Simulation summary

formula & space group & case & functional & remark & result & experiment \\
\hline
CsKSe$_4$Tl$_2$ & I4 & - & HSE06 hybrid DFT & - & density 5.659 g/cm³; mean distance to the nearest neighbour 2.904 Å; lattice constant a 8.523 Å; lattice constant c 21.73 Å & - \\
orthorhombic GdFe$_6$Ge$_6$ & Cmcm & - & PBE+U & - & magnetic moment 0.3 μB/atom & - \\
In$_2$NOSc$_6$ & P4/mmm & - & DFT (PBEsol) & - & volume 17 Å³/atom & - \\
carbon disulphide (CS$_2$) & P4$_2$/mnm & P = 4 GPa & HISS & - & calculated band gap 3.2 eV & - \\
BiInTe3 & R3m & - & r²SCAN+D3(BJ) & - & hole mass (harmonic mean over directions) 0.407 m_e & - \\
MoTe$_8$W$_3$ & Pm & - & HSE06+D3(BJ) & - & density of states within about 0.4 eV of the Fermi level 0.154 states/eV per atom & - \\
OSc$_3$Sn & Pm-3m & - & DFT-LDA & - & density of states within about 0.2 eV of the Fermi level 0.912 states/eV per atom & - \\
S$_3$SeVZr & Pm & - & DFT-LDA & - & magnetic moment 0.2 μB/atom & - \\
Ag$_2$InSbSe$_4$ & C2 & - & DFT (PBEsol) & - & calculated band gap 0.6 eV & - \\
Cu$_2$Rh$_5$ & Immm & - & SCAN+rVV10 & - & calculated band gap 0.0 eV & - \\
Al$_3$GaSe$_6$ & Cm & (001)-plane biaxial strain: -1.5% & MGGAC & - & electron effective mass 0.44 m_e & - \\
Pb$_2$Se$_3$TeZn$_2$ & P3m1 & - & BEEF-vdW & - & electron effective mass 0.66 m_e & - \\
C12H8Br2AuN4 & P-1 & - & rVV10 & doubtful: a missing or small moment may come from starting with too little spin, or none & formation energy 0.0 eV/atom & - \\
Co4Pd3Fe2 & C2/m & - & r2SCAN meta-GGA & - & volume 13 Å³/atom & - \\
MgSe$_2$ & R-3m & - & r2SCAN meta-GGA & - & density 4.083 g/cm³; mean distance to the nearest neighbour 2.493 Å; lattice constant a 4.168 Å; lattice constant c 14.78 Å; mean distance from the Se site to its first shell of neighbours 2.379 Å & - \\
BaCoP$_2$V & I-4m2 & P = 3 GPa & DFT (PBEsol) & - & calculated band gap 0.0 eV & - \\
Hg$_3$Mg$_2$Te$_5$ & R-3m & - & DFT (PBEsol) & doubtful: the k-mesh, or the interpolation on it, may be too coarse & density of states within about 0.2 eV of the Fermi level 0.469 states/eV per atom & - \\
Ti4N3 & I4/mmm & - & v2-sregTM & - & density of states within about 0.2 eV of the Fermi level 0.546 states/eV per atom & - \\
InO$_4$W & P-3m1 & - & SCAN & - & calculated band gap 4.6 eV & - \\
CdCu$_2$GeTe$_4$ & P1 & - & DFT (PBEsol) & - & volume 28 Å³/atom & - \\
HP1-silicon disulfide & P2$_1$/c & +3.6% shear, axes [010] and [100] & r²SCAN+D3(BJ) & - & hole mass (harmonic mean over directions) 1.460 m_e; energy relative to the unstrained cell 1.036 meV/atom; shear stress 0.405 GPa & - \\
cubic sodium tantalum oxide & Pm-3m & - & BLYP & - & calculated band gap 2.1 eV & NaTaO3 (perovskite, Pnma): band gap = 4.0 eV (powder, solid-state synthesis at 850 °C) \\
hafnium dioxide (HfO$_2$) & Pa-3 & in the PtO$_2$ lattice & GW (G0W0 from PBEsol) & - & calculated smallest direct gap 6.568 eV; median energy of the optical transitions 11.74 eV & unstrained HfO2 (monoclinic, P21/c): smallest direct gap = 5.61 eV (powder, 300 K, diffuse reflectance) \\
La2RhPt3Si4 & P-4m2 & - & PET-OMAD-S (machine-learned potential) & - & volume 18 Å³/atom & - \\
SiSbTe3 & Cm & Cm order with 33% unlike pairs & rev-vdW-DF2 & - & density of states within about 0.4 eV of the Fermi level 0.430 states/eV per atom & - \\
CsAlS2 & C2/c & -1.5% uniaxial strain along [010] & r2SCAN meta-GGA & - & hole mass (harmonic mean over directions) 1.978 m_e; energy relative to the unstrained cell 0.490 meV/atom; uniaxial stress, positive in tension -0.299 GPa & - \\
CoRuV$_6$ & Pm-3 & ε_[001] = -0.5%, uniaxial & PET-OMat-S (machine-learned potential) & - & energy relative to the unstrained cell 0.332 meV/atom; uniaxial stress, positive in tension -1.618 GPa & - \\
nickel titanium (TiNi) & R-3m & - & PBEsol+DMFT & - & calculated band gap 0.0 eV & TiNi (phase not stated): band gap = 0 eV (metallic, no gap) \\
Fe3Al2Si & P-3m1 & +1% biaxial strain in the (0001) plane & r²SCAN+SOC & - & density of states within about 0.2 eV of the Fermi level 0.780 states/eV per atom; largest spin moment on one atom 0.746 μB; largest orbital moment on one atom, in size 0.032 μB & - \\
HfRh & P4/mmm & - & PET-OMat-S (machine-learned potential) & without LO-TO splitting & highest zone-center phonon 142 cm-1 & - \\
Al$_3$Ga$_4$N$_4$P$_3$ & Imm2 & ε_[010] = +4.5%, uniaxial & r²SCAN+rVV10 & - & energy relative to the unstrained cell 16.84 meV/atom; uniaxial stress, positive in tension 8.029 GPa & - \\
NbGe & Immm & +0.75% uniaxial strain along [100] & PET-MAD-S 1.6 (machine-learned potential) & - & energy relative to the unstrained cell 0.264 meV/atom; uniaxial stress, positive in tension 0.651 GPa & - \\